## AlCdGaSSe3 (P1), -2% (001) biaxial strain
r2SCAN+D3(BJ) results
calculated energy band gap: 2.56 eV

## Ga2Al4P3N3 (P3m1)
LDA results
remark: doubtful: it includes the strain energy of another functional's geometry
ΔH_f: -0.80 eV per atom

## FNa2O2Rh (P-3m1)
PET-OMat-S (machine-learned potential) results
remark: without LO-TO splitting
highest optical phonon frequency at Γ: 492 cm^-1

## scheelite-type LuVO4 (I41/a), +1.2% biaxial strain in the (110) plane
PBEsol results
calculated minimum direct band gap: 2.490 eV
measured: unstrained LuVO4 (I41/amd): band gap 3.76 eV (optical absorption)

## intermetallic CuSn4 (Ccce), +1% axial strain in the [010] direction
r2SCAN results
remark: without LO-TO splitting
highest optical phonon frequency at Γ: 148 cm^-1

## intermetallic Mg3Ir2Cu (Cmmm)
PBEsol results
θ_D from the mean sound velocity: 343.5 K

## Al3GaN3P (Cm)
r2SCAN results
ΔH_f: -0.90 eV per atom

## C3NbSiTa (P3m1)
r2SCAN results
volume per atom: 12.9 Å³ per atom